{"formula": "VTiN2", "sg": "P-3m1", "xc": "MACE-MPA-0 (machine-learned potential)", "volume [Å³/atom]": 9.3}
{"formula": "HfSiCSn", "sg": "P3m1", "xc": "DFT-LDA", "density of states within about 0.4 eV of the Fermi level [states/eV per atom]": 0.450}
{"formula": "NaMgF3", "sg": "Pnma", "xc": "GGA-PBEsol", "shear modulus (Hill average) [GPa]": 43.03, "Young's modulus (Hill average) [GPa]": 107.6, "Poisson's ratio (Hill average)": 0.250, "longitudinal speed of sound in a polycrystal [km/s]": 6.493, "transverse speed of sound in a polycrystal [km/s]": 3.748, "expt.": "shear modulus = 46.7 GPa (single crystal, Brillouin spectroscopy)"}
{"formula": "Bi2GeSe2Te2", "sg": "I-4m2", "xc": "PET-OMat-S (machine-learned potential)", "volume [Å³/atom]": 31.6}
{"formula": "CoPZr", "sg": "P-62m", "xc": "GGA-PBE", "density of states within about 0.2 eV of the Fermi level [states/eV per atom]": 0.636}
{"formula": "BiSSbTe2", "sg": "R3m", "xc": "PBE+D3(BJ)", "volume [Å³/atom]": 29.6}
{"formula": "Pt3Si2Zn3", "sg": "Pmmm", "case": "under 12 GPa", "xc": "GGA-PBEsol", "longest distance from Si to its first shell of neighbours [Å]": 2.743, "change in volume [%]": -5.743}
{"formula": "LiNaS2", "sg": "P3m1", "xc": "HSE06 hybrid DFT", "computed band gap [eV]": 2.29}
{"formula": "GaP", "sg": "F-43m", "case": "on the lattice of GaAs", "xc": "B3LYP", "computed band gap [eV]": 1.93, "expt.": "unstrained GaP (zinc blende, F-43m): band gap = 2.26 eV (indirect)"}
{"formula": "PbHgS2", "sg": "P3m1", "xc": "DFT-LDA", "formation energy [eV/atom]": -0.29}
{"formula": "Cd4MgTe5", "sg": "Imm2", "case": "(010)-plane biaxial strain: +1.2%", "xc": "GGA-PBE", "computed band gap [eV]": 0.79}
{"formula": "LiMnO5V", "sg": "Pmn2_1", "xc": "PBE+U", "lattice constant a [Å]": 3.627, "lattice constant b [Å]": 4.610, "lattice constant c [Å]": 11.66}
{"formula": "CdGe2HgSr4", "sg": "R-3m", "case": "(11-20)-plane biaxial strain: -3%, cell clamped out of plane", "xc": "SevenNet-l3i5 (machine-learned potential)", "energy relative to the unstrained cell [meV/atom]": 13.98, "mean in-plane stress, positive in tension [GPa]": -2.684}
{"formula": "MoTe4W", "case": "sheet", "xc": "PET-MAD-S 1.6 (machine-learned potential)", "lowest optical phonon at the zone centre (negative if imaginary) [cm⁻¹]": 64.17}
{"formula": "Fe3Mn", "sg": "C2/m", "case": "[100] axis strained by +1.5%, remaining dimensions unchanged", "xc": "DFT-LDA", "density of states within about 0.2 eV of the Fermi level [states/eV per atom]": 1.663, "mean Fermi velocity [10⁵ m/s]": 2.911, "energy relative to the unstrained cell [meV/atom]": 4.475, "uniaxial stress, positive in tension [GPa]": 9.579}
{"formula": "CdF3H3Ti", "sg": "Pmmm", "xc": "GGA-PBEsol", "magnetic moment [μB/atom]": 0.05}
{"formula": "Cd3S2Se2Zn", "sg": "Pm", "case": "(001)-plane biaxial strain: -1.2%", "xc": "SevenNet-0 (machine-learned potential)", "energy relative to the unstrained cell [meV/atom]": 1.900, "mean in-plane stress, positive in tension [GPa]": -0.977}
{"formula": "PbSe2Sr", "sg": "R-3m", "xc": "DFT-LDA", "hole mass (harmonic mean over directions) [m_e]": 0.283, "shear modulus (Hill average) [GPa]": 29.74, "Young's modulus (Hill average) [GPa]": 75.35, "elastic constant C11 [GPa]": 90.12, "elastic constant C12 [GPa]": 27.21}
{"formula": "GaIn3P4", "sg": "Amm2", "xc": "PET-MAD-S 1.6 (machine-learned potential)", "volume [Å³/atom]": 24.3}
{"formula": "AgLu2Tl", "sg": "Fm-3m", "case": "under 1.5 GPa", "xc": "optB88-vdW", "volume [Å³/atom]": 23.5}
{"formula": "BaTiO2S", "sg": "Pmm2", "case": "-0.8% biaxial strain in the (010) plane", "xc": "GGA-PBEsol", "remark": "without LO-TO splitting", "highest zone-center phonon [cm-1]": 760}
{"formula": "Ni2PbSnO7", "sg": "Ima2", "xc": "PBE+U", "computed gap between filled and empty bands at the mesh's k-points, which can be wider than the band gap (0 if under 0.1 eV) [eV]": 0.00}
{"formula": "SSeSn", "case": "sheet", "xc": "GGA-PBE", "remark": "doubtful", "electron affinity [eV]": 5.43}
{"formula": "InGa7Se8", "sg": "P3m1", "case": "-3% biaxial strain in the (0001) plane", "xc": "HSE06@PBE", "computed band gap [eV]": 1.83}